Calculated properties

[vdW-DF3-opt2] hexagonal SrAuAs (strontium gold arsenide) in P-6m2, P = 2 GPa: electronic DOS in a window of about ±0.2 eV centered on the Fermi energy = 0.139 states/eV per atom
[MS-B86bl] tetragonal intermetallic Ag₄Mg₅Al in P4/mmm (remark: doubtful): electronic DOS in a window of about ±0.2 eV centered on the Fermi energy = 0.306 states/eV per atom
[r²SCAN] orthorhombic TaTi₂C (tantalum titanium carbide) in Cmmm, lattice fixed to that of HfTi₂C: electronic DOS in a window of about ±0.2 eV centered on the Fermi energy = 0.704 states/eV per atom, average Fermi velocity = 2.646 10⁵ m/s
[HISS] orthorhombic intermetallic Fe₃Pt₄Ga in Pmmm: electronic DOS in a window of about ±0.2 eV centered on the Fermi energy = 0.227 states/eV per atom, DOS spin polarization near EF = -16.95 %, largest on-site spin moment = 3.563 Bohr magnetons
[BEEF-vdW] trigonal LaTiPt₂Ge₂ (lanthanum titanium platinum germanide) in P-3m1: electronic DOS in a window of about ±0.2 eV centered on the Fermi energy = 0.712 states/eV per atom
[PBEsol+U+SOC] anti-ThCr2Si2-type Gd₂BiO₂: electronic DOS in a window of about ±0.2 eV centered on the Fermi energy = 0.136 states/eV per atom, largest on-site spin moment = 6.816 Bohr magnetons, magnitude of the largest atomic orbital magnetic moment = 0.007 Bohr magnetons
[GGA-PBEsol] monoclinic intermetallic Cu₄NiSn in C2, lattice fixed to that of Cu₄AuSn: electronic DOS in a window of about ±0.2 eV centered on the Fermi energy = 0.436 states/eV per atom
[GGA-PBEsol] orthorhombic TiVCr₂N₄ (titanium vanadium chromium nitride) in Pmm2, P = 4.5 GPa (remark: doubtful): electronic DOS in a window of about ±0.2 eV centered on the Fermi energy = 0.450 states/eV per atom, DOS spin polarization near EF = -40.96 %, largest on-site spin moment = 2.129 Bohr magnetons
[HSE] tetragonal intermetallic Pt₂CoNiAl₄ in P4mm: electronic DOS in a window of about ±0.2 eV centered on the Fermi energy = 0.305 states/eV per atom
[rev-vdW-DF2] Cu2MoBr6 in R-3, on the lattice of Cu2MoCl6: electronic DOS in a window of about ±0.2 eV centered on the Fermi energy = 0.415 states/eV per atom, DOS spin polarization near EF = 99.69 %, largest on-site spin moment = 1.679 Bohr magnetons
[r2SCAN-L] CrNi6Sb in P4/mmm: electronic DOS in a window of about ±0.2 eV centered on the Fermi energy = 0.915 states/eV per atom, DOS spin polarization near EF = 37.81 %, largest on-site spin moment = 2.247 Bohr magnetons
[GGA-PBEsol] L12 FePt₃, biaxial ε∥ = +1.6%, (001) plane (remark: not the ground state): electronic DOS in a window of about ±0.2 eV centered on the Fermi energy = 1.194 states/eV per atom, average Fermi velocity = 3.013 10⁵ m/s, DOS spin polarization near EF = -41.05 %, largest on-site spin moment = 3.211 Bohr magnetons, elastic strain energy = 6.900 meV per atom, average in-plane normal stress (+ tensile, − compressive) = 4.618 GPa; vs experimental value: unstrained FePt3 (Pm-3m): ordered moment = 3.3 μB (for Fe, neutron diffraction)
[GGA-PBEsol] C49 zirconium disilicide, uniaxial strain ∥ [100]: +2.25% (remark: doubtful: the k-mesh, or the interpolation on it, may be too coarse): electronic DOS in a window of about ±0.2 eV centered on the Fermi energy = 0.253 states/eV per atom
[r²SCAN] rhombohedral Ga₅N₂PSb₂ in R3m, P = 7.5 GPa: electronic DOS in a window of about ±0.2 eV centered on the Fermi energy = 0.242 states/eV per atom
[GGA-PBEsol] orthorhombic ordered W₁.₅Mo₀.₅Si in Fmm2, uniaxial strain ∥ [100]: +2%: electronic DOS in a window of about ±0.2 eV centered on the Fermi energy = 0.631 states/eV per atom, elastic strain energy = 5.728 meV per atom, longitudinal stress in uniaxial tension (+) or compression (−) = 6.229 GPa
[DFT-LDA] trigonal intermetallic Au₇Ag₂ in P-31m: electronic DOS in a window of about ±0.2 eV centered on the Fermi energy = 0.256 states/eV per atom
[OFR2] cubic intermetallic Zr₆AgZn in Pm-3: electronic DOS in a window of about ±0.2 eV centered on the Fermi energy = 1.158 states/eV per atom
[r²SCAN] tetragonal intermetallic V₃Al in P4/mmm: electronic DOS in a window of about ±0.2 eV centered on the Fermi energy = 0.780 states/eV per atom, average Fermi velocity = 2.338 10⁵ m/s, E − E(P63/mmc) = -75.70 meV per atom
[OFR2] CoPdNi6 in P-6m2: electronic DOS in a window of about ±0.2 eV centered on the Fermi energy = 1.661 states/eV per atom, DOS spin polarization near EF = -79.97 %, largest on-site spin moment = 1.865 Bohr magnetons
[SOGGA] orthorhombic In₂Ga₃As₂Bi₃ in Imm2: electronic DOS in a window of about ±0.2 eV centered on the Fermi energy = 0.114 states/eV per atom
[WC] orthorhombic intermetallic WMoIrCu in Pmm2: electronic DOS in a window of about ±0.2 eV centered on the Fermi energy = 0.681 states/eV per atom, average Fermi velocity = 4.062 10⁵ m/s
[r²SCAN] C40 tantalum disilicide, biaxial ε∥ = -1.5%, (0001) plane: electronic DOS in a window of about ±0.2 eV centered on the Fermi energy = 0.354 states/eV per atom, elastic strain energy = 9.424 meV per atom, average in-plane normal stress (+ tensile, − compressive) = -7.051 GPa
[OFR2] Hf5ZrZn2O2 in Amm2: electronic DOS in a window of about ±0.2 eV centered on the Fermi energy = 0.598 states/eV per atom
[optB88-vdW] monoclinic Na₂Li₂TaO₄ (sodium lithium tantalum oxide) in C2/m: electronic DOS in a window of about ±0.2 eV centered on the Fermi energy = 0.221 states/eV per atom
[TM] orthorhombic intermetallic IrPtCu₂Al₂ in Fmm2: electronic DOS in a window of about ±0.2 eV centered on the Fermi energy = 0.501 states/eV per atom
[GGA-PBEsol] β-MoGe2 in I4/mmm, +0.8% uniaxial strain along [110]: electronic DOS in a window of about ±0.2 eV centered on the Fermi energy = 0.228 states/eV per atom, average Fermi velocity = 3.967 10⁵ m/s, elastic strain energy = 1.016 meV per atom, longitudinal stress in uniaxial tension (+) or compression (−) = 2.897 GPa
[AM05] InGeP in Cm: electronic DOS in a window of about ±0.2 eV centered on the Fermi energy = 0.368 states/eV per atom
[r²SCAN] WZr2Mo2C5 in R3m: electronic DOS in a window of about ±0.2 eV centered on the Fermi energy = 0.501 states/eV per atom
[r²SCAN] rhombohedral Cu₃Se₂ (copper selenide) in R32, P = 16 GPa: electronic DOS in a window of about ±0.2 eV centered on the Fermi energy = 0.746 states/eV per atom
[r2SCAN+rVV10] tetragonal LaW₂Si₂C in P4/mmm: electronic DOS in a window of about ±0.2 eV centered on the Fermi energy = 0.373 states/eV per atom
[optB86b-vdW] PdTa2Te5Se in Cm: electronic DOS in a window of about ±0.2 eV centered on the Fermi energy = 0.251 states/eV per atom
[EV93] trigonal intermetallic V₃Mo₂Cr₄ in P-3m1, +4.5% [1-100]/[11-20] shear strain: electronic DOS in a window of about ±0.2 eV centered on the Fermi energy = 0.575 states/eV per atom